| Crystal | Space group | Case | measured | Method | Remark | Result |
|---|---|---|---|---|---|---|
| Al4 As5 In2 P1 | P3m1, #156 | - | - | WC | - | N(E) within ~0.4 eV of EF 0.303 states/eV per atom |
| In2CTe | R3m | -1% biaxial strain in the (0001) plane | - | PBE | - | volume per atom 25.3 Å³ per atom |
| K6 O7 Si2 | P21/c, #14 | - | volume = 17.05 Å³/atom (diffraction) | r2SCAN | - | volume per atom 16.9 Å³ per atom |
| TiZrO4 | I41/a | - | - | r2SCAN | doubtful: it includes the strain energy of another functional's geometry | structural energy difference relative to the R-3m form -178.5 meV atom⁻¹ |
| Ge1 N8 Si4 Zr1 | R3m, #160 | - | - | PET-OMAD-S (machine-learned potential) | without LO-TO splitting | highest phonon wavenumber at q = 0 (without LO–TO splitting) 905 cm^-1 |
| InAlS3 | Cm | - | - | HSE06@PBE | - | calculated Eg 2.43 eV |
| As2 Fe1 O6 Ru1 | R3m, #160 | - | - | PBEsol | doubtful | volume per atom 12.9 Å³ per atom |
| As1 In6 P5 | P3m1, #156 | - | - | GFN1-xTB (tight binding) | - | min. optical phonon freq. at Γ (imag. as negative) 24.95 cm^-1 |
| HfZrN2 | P-6m2 | - | - | r2SCAN | - | N(E) within ~0.2 eV of EF 0.740 states/eV per atom; Fermi velocity averaged over the Fermi surface 3.083 10⁵ m/s |
| O3-NaVS2 | R-3m | - | - | PBE | not the ground state | N(E) within ~0.2 eV of EF 1.038 states/eV per atom; Fermi velocity averaged over the Fermi surface 0.813 10⁵ m/s; spin polarization near the Fermi level 99.92 %; largest single-site spin moment (m_max) 1.771 Bohr magnetons |
| LiBiO3 | R-3 | - | - | PBE | - | CBM effective mass 0.36 m_e |
| TiMoSi2 | Pmm2 | - | - | PBEsol | - | N(E) within ~0.2 eV of EF 0.451 states/eV per atom; Fermi velocity averaged over the Fermi surface 5.250 10⁵ m/s |